{"formula": "hexagonal MoN2W", "sg": "P63/mmc", "xc": "PBEsol", "lowest optical phonon at the zone centre (negative if imaginary) [cm⁻¹]": 79.99}
{"formula": "HfTi2NbN4", "sg": "P4mm", "case": "-0.75% biaxial strain in the (100) plane", "xc": "PBEsol", "volume [Å³ per atom]": 10.1}
{"formula": "tetragonal O9Pb3Ru2Sn", "sg": "P4/mmm", "xc": "PBEsol", "volume [Å³ per atom]": 12.6}
{"formula": "rhombohedral CuK5Sb2", "sg": "R-3m", "case": "(0001) plane strained biaxially by -1.2%", "xc": "PBEsol", "lowest optical phonon at the zone centre (negative if imaginary) [cm⁻¹]": 38.78}
{"formula": "cubic lithium alanate (LiAlH4)", "sg": "P-43m", "xc": "PBEsol", "lattice constant a [Å]": 4.006, "density [g/cm³]": 0.980, "mean distance to the nearest neighbour [Å]": 1.665, "shortest distance from Li to its first shell of neighbours [Å]": 1.840, "longest distance from Li to its first shell of neighbours [Å]": 1.840, "lab value": "LiAlH4 (P21/c): density = 0.917 g/cm³ (relative density)"}
{"formula": "BiSbTe3", "case": "sheet", "xc": "PBE", "ionization potential [eV]": 5.10}
{"formula": "SnGe", "sg": "F-43m", "xc": "PBE", "volume [Å³ per atom]": 30.0}
{"formula": "orthorhombic Ag5CuGaSn", "sg": "Pmm2", "case": "+0.75% [100] uniaxial strain", "xc": "PBE", "calculated band gap [eV]": 0.00}
{"formula": "tetragonal NbO6Sr2Zr", "sg": "P4/mmm", "xc": "LAK", "calculated band gap [eV]": 0.00}
{"formula": "orthorhombic Au3In3Ti2", "sg": "Amm2", "case": "constrained to the Hf2Au3In3 lattice", "xc": "PBE", "calculated band gap [eV]": 0.00}
{"formula": "HfSnSe2Te2", "sg": "Pm", "case": "+2.4% biaxial strain in the (100) plane", "xc": "r2SCAN+D3(BJ)", "density of states within about 0.2 eV of the Fermi level [states/eV per atom]": 0.280, "mean in-plane stress, positive in tension [GPa]": 2.088}
{"formula": "trigonal MgO6Sn3Zn2", "sg": "P3m1", "xc": "r2SCAN", "mean electron effective mass [electron masses]": 0.61}
{"formula": "tetragonal BaMnSb2", "sg": "I4/mmm", "case": "[110] axis strained by +1.5%, remaining dimensions unchanged", "xc": "r2SCAN", "calculated band gap [eV]": 0.00}
{"formula": "tetragonal InN5Sc2Y2", "sg": "I4/mmm", "case": "(001) plane strained biaxially by -0.5%", "xc": "SevenNet-l3i5 (machine-learned potential)", "energy relative to the unstrained cell [meV/atom]": 0.695, "mean in-plane stress, positive in tension [GPa]": -1.698}
{"formula": "YAlO3", "sg": "R32", "xc": "LDA", "remark": "doubtful", "hole mass (harmonic mean over directions) [m_e]": 1.692}
{"formula": "PtSTe", "sg": "R3m", "xc": "PBE+D3(BJ)", "formation energy [eV per atom]": -0.05}
{"formula": "tetragonal FeMnNi2", "sg": "I-4m2", "xc": "MEAM (force field)", "shear modulus (Hill average) [GPa]": 60.95, "Young's modulus (Hill average) [GPa]": 163.1, "elastic constant C11 [GPa]": 220.3, "elastic constant C12 [GPa]": 152.3, "elastic constant C13 [GPa]": 134.0, "elastic constant C33 [GPa]": 225.4}
{"formula": "wurtzite AlSb", "sg": "P63mc", "xc": "WC", "bulk modulus [GPa]": 55, "lab value": "AlSb (zincblende, F-43m): bulk modulus = 58.2 GPa"}
{"formula": "orthorhombic As2S2Sc2Zr", "sg": "Pmmm", "case": "(010) plane strained biaxially by -3%", "xc": "LDA", "volume [Å³ per atom]": 19.2}
{"formula": "rhombohedral Al5Ir", "sg": "R-3c", "case": "(0001) plane strained biaxially by +1.6%", "xc": "PBEsol", "density of states within about 0.4 eV of the Fermi level [states/eV per atom]": 0.444, "energy relative to the unstrained cell [meV/atom]": 5.262, "mean in-plane stress, positive in tension [GPa]": 3.398}
{"formula": "trigonal Au3CdPb", "sg": "P3m1", "case": "-1% [11-20] uniaxial strain", "xc": "PET-OMAD-S (machine-learned potential)", "volume [Å³ per atom]": 21.5}
{"formula": "elemental antimony (Sb)", "case": "2D form", "xc": "HSE06", "remark": "doubtful: the k-points may have missed a band edge, or a crossing of bands", "electron affinity [eV]": 3.76}
{"formula": "4H-carborundum", "case": "P = 7.5 GPa", "xc": "HSE06@PBE", "calculated band gap [eV]": 3.19, "lab value": "SiC (4H polytype, P63mc) at ambient pressure: band gap = 3.26 eV"}
{"formula": "half-Heusler PtSnTh", "xc": "AM05", "lowest optical phonon at the zone centre (negative if imaginary) [cm⁻¹]": 113.5, "birefringence (extraordinary less ordinary index)": 0.000}